DFT results

| Crystal | Space group | Method | Cell volume per atom [Å3/atom] | observed |
|---|---|---|---|---|
| In₃Se₂ | R3̄m | GGA-PBEsol | 25.9 | - |
| Al₂In₃P₃Sb₂ | R3m | GGA-PBEsol | 26.8 | - |
| ScZr2In3 | Cmmm | MACE-MPA-0 (machine-learned potential) | 22.2 | - |
| In₂ScY₅N₂ | I4/mmm | PET-MAD-S 1.6 (machine-learned potential) | 21.7 | - |
| Ag2AuGaF6 | C2/m | SevenNet-l3i5 (machine-learned potential) | 15.2 | - |
| Na₂RbAsCl₆ | R3̄ | HSE06 | 31.4 | - |
| InZrHfMg | Pmmm | PET-OMat-S (machine-learned potential) | 21.7 | - |
| SnBaO₃ | C2/c | MACE-MPA-0+D3(BJ) (machine-learned potential) | 17.0 | SnBaO3 (Pm-3m): volume = 13.87 Å³/atom (diffraction) |
| Ni₁₀SiGe | P1̄ | SevenNet-l3i5 (machine-learned potential) | 11.0 | - |
| AlCu₂ | Cmcm | GGA-PBEsol | 12.3 | - |
| La2AsSb | P63/mmc | MACE-MPA-0 (machine-learned potential) | 33.0 | - |
| PdBaS₂ | Cmcm | GGA-PBEsol | 24.7 | - |
| Ni₈V | I4/mmm | MACE-MPA-0 (machine-learned potential) | 11.1 | - |
| Cu₄AuPd₅ | Amm2 | r2SCAN+D3(BJ) | 13.5 | - |
| In₈Ga₂As₃PSb₆ | Pm | r²SCAN | 31.0 | - |
| IrCoTi₂As₂ | P4̄m2 | r²SCAN | 15.8 | - |
| Ga₂IrTi₅ | I4/mmm | r²SCAN | 15.5 | - |
| La2SeSO2 | Cmc21 | GGA-PBEsol | 19.5 | - |
| WTa₇ | P4̄m2 | r²SCAN | 18.2 | - |
| In₃AlGaBP₆ | Cm | GGA-PBEsol | 20.9 | - |
| IrMn₂Sc₃Ge₃ | Amm2 | PET-OMat-S (machine-learned potential) | 16.6 | - |
| VSi₂O₆ | C2/c | CHGNet 0.3.0 (machine-learned potential) | 11.7 | - |
| In₅Cu | I4/mcm | r²SCAN | 23.3 | - |
| CaLa5 | P4/mmm | GGA-PBEsol | 34.9 | - |
| Ga₃ScN₄ | P4̄3m | r²SCAN | 12.2 | - |
| Rb3Na6SbAs2O12 | I222 | r²SCAN | 16.1 | - |
| MnTlCs₂Cl₆ | Fm3̄m | GGA-PBEsol | 29.4 | - |
| Ti₂NbTe₆ | C2/m | rev-vdW-DF2 | 27.3 | - |
| InAuPdY | F4̄3m | r²SCAN | 20.1 | - |
| CuPdV₃ | I4mm | r²SCAN | 13.2 | - |
| PbSnLa₄Ge₄ | P4/m | GGA-PBEsol | 25.8 | - |
| RuOs₃Ta₄ | C2 | PET-MAD-S 1.6 (machine-learned potential) | 16.0 | - |